formula & symmetry & functional & formation energy [eV/atom] & experiment \\
\hline
trigonal ZnHgS₂ & P3m1, No. 156 & HSE06 & -0.57 & - \\
hexagonal WHgN₂ & P6₃/mmc, No. 194 & r2SCAN & -0.14 & - \\
orthorhombic Ca₂SiO₄ & Imma, No. 74 & r2SCAN & -3.19 & Ca2SiO4 (β, P21/c): formation enthalpy -3.368 eV/atom (298 K) \\
orthorhombic Ac₄As₃S & Cmmm, No. 65 & r2SCAN & -1.95 & - \\
Nb2CrB2 & P4/mbm & r2SCAN & -0.66 & - \\
tetragonal BeCu₂SiTe₄ & I4̄, No. 82 & HSE06+D3 & -0.22 & - \\
LaAgTe2 & P21/c & r2SCAN & -1.23 & - \\
monoclinic PdAgNaSe₂ & C2/m, No. 12 & r2SCAN & -0.58 & - \\
orthorhombic MgCaSrAs₂ & Cmc2₁, No. 36 & r2SCAN+rVV10 & -1.30 & - \\
orthorhombic TlCaAsO₄·6H₂O & Pmn2₁, No. 31 & r2SCAN+rVV10 & -1.34 & - \\
orthorhombic Al₂Mn₃Ge & Cmmm, No. 65 & r2SCAN & -0.25 & - \\
CrN2 & P63/mmc & r2SCAN & -0.34 & - \\
monoclinic ScB₃O₆ & C2, No. 5 & r2SCAN+rVV10 & -2.90 & - \\
orthorhombic TaTe₅ & Cmcm, No. 63 & vdW-DF-cx & -0.15 & - \\
Sc2SiTe & P63/mmc & r2SCAN & -1.09 & - \\
orthorhombic CdSr₃Li & Cmcm, No. 63 & r2SCAN+rVV10 & -0.12 & - \\
cubic Rh₃Sc & Pm3̄m, No. 221 & r2SCAN & -0.65 & formation enthalpy -207 kJ/mol (give or take 0.015, by direct synthesis calorimetry) \\
Zn5Se4S & R3m & r2SCAN & -0.87 & - \\
trigonal Ru₃Ta₂Y & P3̄m1, No. 164 & r2SCAN & -0.35 & - \\
monoclinic Sc₅KSe₈ & C2/m, No. 12 & r2SCAN+rVV10 & -1.95 & - \\
monoclinic WCa₃O₆ & P2₁/c, No. 14 & r2SCAN & -3.06 & formation enthalpy -2930 kJ/mol (298 K, thermochemical tables) \\
triclinic Ga₄Ba₃O₉ & P1̄, No. 2 & r2SCAN0 & -2.57 & - \\
HoCoGe3 & I4mm & r2SCAN & -0.46 & - \\
trigonal AlZnSbTe & P3m1, No. 156 & HSE06 & -0.44 & - \\